Formula, Symmetry, Case, Method, Remark, Result, experiment
B2NiO4, No. 15, spins up-down-up-down, DFT-r2SCAN, -, largest on-site spin moment 1.695 Bohr magnetons; magnetic energy difference E − E(FM start) 0.474 meV per Ni atom, -
CuMg2, No. 225, -, DFT (LDA), -, electronic DOS in a window of about ±0.2 eV centered on the Fermi energy 0.457 states/eV per atom; mean Fermi velocity ⟨vF⟩ 9.615 10⁵ m/s; G_VRH 9.79 GPa; VRH Young's modulus 27.49 GPa; single-crystal elastic constant C11 83.14 GPa; single-crystal elastic constant C12 29.66 GPa, -
FeCo3Si2, C2/m, -, PBEsol+SOC, -, electronic DOS in a window of about ±0.2 eV centered on the Fermi energy 0.914 states/eV per atom; largest on-site spin moment 2.407 Bohr magnetons; magnitude of the largest atomic orbital magnetic moment 0.061 Bohr magnetons, -
La2MnCo3As4, P-4m2, -, DFT-PBEsol, -, net magnetic moment μ 0.29 μB per atom, -
Co2HgRhSc4, No. 166, -, DFT-r2SCAN, -, electronic DOS in a window of about ±0.2 eV centered on the Fermi energy 0.662 states/eV per atom; spin polarization around the Fermi energy -10.35 %; largest on-site spin moment 1.615 Bohr magnetons, -
alpha-NbO2, No. 88, -, DFT-PBEsol, -, bulk elastic modulus 231 GPa, "bulk modulus = 230 GPa (distorted rutile (alpha), powder, equation of state from x-ray diffraction)"
CrO8Sn2Ta, No. 71, -, DFT-PBEsol, -, Debye temperature derived from elastic moduli 540.1 K, -
LiMgPtBi, F-43m, on the lattice of LiMgPtSb, DFT-PBEsol, -, electronic DOS in a window of about ±0.2 eV centered on the Fermi energy 0.172 states/eV per atom; mean Fermi velocity ⟨vF⟩ 6.558 10⁵ m/s; G_VRH 29.80 GPa; VRH Young's modulus 82.32 GPa; single-crystal elastic constant C11 133.4 GPa; single-crystal elastic constant C12 106.5 GPa, -
AgAl2LiSe8Sn2, No. 44, +1.5% uniaxial strain along [001], DFT-PBEsol, -, calculated E_gap 0.16 eV, -
Co2In3Ni, No. 139, I4/mmm order with 67% unlike pairs, DFT-PBEsol, -, net magnetic moment μ 0.22 μB per atom, -
ErAgTe2, P-421m, at 4 GPa, DFT-r2SCAN, -, atomic volume 27.2 Å³/atom, -
AlBGaSb3, No. 8, P1 order with 57% unlike pairs, PBE0, -, calculated E_gap 1.35 eV, -
As2CdNa2Zn, No. 115, -, PET-OMat-S (machine-learned potential), -, G_VRH 14.55 GPa; VRH Young's modulus 37.82 GPa; single-crystal elastic constant C11 62.88 GPa; single-crystal elastic constant C12 16.06 GPa; single-crystal elastic constant C13 17.83 GPa; single-crystal elastic constant C33 55.09 GPa, -
Cr7Sn, No. 139, -, DFT-PBEsol, doubtful, bulk elastic modulus 178 GPa, -
Zr2CoGe2, C2/m, -, MACE-MPA-0 (machine-learned potential), -, lowest optical phonon frequency at Γ (imaginary shown as negative) 72.77 cm^-1, -
ZrIr6Al, P4/mmm, +2% uniaxial strain along [001], DFT-PBEsol, -, atomic volume 14.7 Å³/atom, -
SrNiSn2Ge, I4mm, -, HISS, -, bulk elastic modulus 73 GPa, -
AsCaHg, No. 12, -, DFT-HSE06, -, calculated E_gap 0.59 eV, -
C16H8N2, No. 2, -, r2SCAN+D3(BJ), -, orientationally averaged effective hole mass (harmonic average) 2.962 m₀, -
Zr4HfTaMo2C8, C2/m, -1% biaxial strain in the (001) plane, DFT-r2SCAN, -, maximum distance from Zr to its first-shell neighbors 2.327 angstrom; lattice strain perpendicular to the (001) planes 0.608 %, -
Al2CoRu2, No. 44, -, RPA@r2SCAN, -, formation energy from the elements -0.16 eV per atom, -
AsMgOY, No. 129, -, DFT (LDA), -, orientationally averaged effective hole mass (harmonic average) 0.458 m₀, -
C6H4N2Se, No. 14, at 6 GPa, DFT (LDA), -, orientationally averaged effective hole mass (harmonic average) 3.096 m₀, -
MoPt, Pmma, +1% uniaxial strain along [100], MS0, -, calculated E_gap 0.00 eV, -
Al2Ir, No. 225, -, SCAN, -, electronic DOS in a window of about ±0.2 eV centered on the Fermi energy 0.393 states/eV per atom; mean Fermi velocity ⟨vF⟩ 8.909 10⁵ m/s, -
CsOsBr6, R-3m, -, DFT-r2SCAN, -, atomic volume 37.3 Å³/atom, -
Co9Ga2Zn, No. 123, -, TM, "doubtful: the cells may be in different spin or electronic states, so their differences needn't come from the stated change", electronic DOS in a window of about ±0.4 eV centered on the Fermi energy 1.036 states/eV per atom; spin polarization around the Fermi energy -73.95 %, -
Mg10N4S3Se, No. 1, -, DFT (LDA), -, calculated E_gap 1.31 eV, -
Fe2GaSi, P4/mmm, -, DFT-PBEsol, -, electronic DOS in a window of about ±0.2 eV centered on the Fermi energy 0.914 states/eV per atom; mean Fermi velocity ⟨vF⟩ 2.618 10⁵ m/s; spin polarization around the Fermi energy -13.77 %; G_VRH 121.7 GPa; VRH Young's modulus 310.5 GPa; single-crystal elastic constant C11 367.5 GPa, -
In2Al5P6As, R3m, -, TASK, -, strong-absorption onset (α = 10 μm⁻¹) 3.832 eV; reflectance (589 nm) 22.11 %; n(589 nm) 2.775; optical extinction coefficient at a wavelength of 589 nm 0.000; n(193 nm) 2.317; optical extinction coefficient at a wavelength of 193 nm 2.677, -
Al5As4Ga3Sb4, No. 8, -, r2SCAN+D4, -, formation energy from the elements -0.17 eV per atom, -
IrO4Ta, No. 13, -, DFT-r2SCAN, -, orientationally averaged effective hole mass (harmonic average) 1.597 m₀, -